| compound | functional | minimum optical phonon frequency ω_min at the Γ point (imaginary modes negative) [cm-1] | phonon resistivity ρph perpendicular to c at room temperature [μΩ-cm] | phonon-induced electrical resistivity in the c direction at room temperature [μΩ-cm] | λep | conduction-electron mean free path at room temperature [nm] | measured |
|---|---|---|---|---|---|---|---|
| AlB2-type ScB2 | DFT-PBEsol | 426.2 | 7.469 | 8.680 | 0.302 | 13.79 | resistivity 55 μΩ cm (293 K, approximate, read from a figure), resistivity 15 μΩ cm (295 K) |